DFT results

BiSbSe₂Te (R3m, rhombohedral) / HSE06@PBE / calculated width of the largest electronic gap close to E_F 0.703 eV / calculated energy separation between the highest filled and lowest empty states 0.703 eV; vs experiment: BiSbSe2Te (alloy, R-3m): band gap 0.16 eV (300 K, onset of infrared transmittance)
Sr2ScVO6 (I4/m) / B3LYP / calculated width of the largest electronic gap close to E_F 3.003 eV / calculated energy separation between the highest filled and lowest empty states 3.003 eV
Ga₈Se₅S₃ (P3m1, trigonal), arsenic substituting for sulfur (site 3 of 3), sublattice concentration 1/9 / r2SCAN+D3(BJ) / calculated width of the largest electronic gap close to E_F 0.900 eV / calculated energy separation between the highest filled and lowest empty states 0.000 eV
MoSSe (P3m1, trigonal) / PBE+D3(BJ) / calculated width of the largest electronic gap close to E_F 0.527 eV / calculated energy separation between the highest filled and lowest empty states 0.527 eV; vs experiment: MoSSe (P3m1): band gap 1.96 eV (film, 1 layer, 13 K, scanning tunnelling spectroscopy)